Computed values

CuNbO₃ [C2/m], NSP calculation by r²SCAN -> average volume per atom 14.4 Å^3/atom; vs measured: CuNbO3 (C2/m): volume = 13.54 Å³/atom (diffraction)
V₃RuOs₂Be₂ [C2] by PBE -> average volume per atom 12.4 Å^3/atom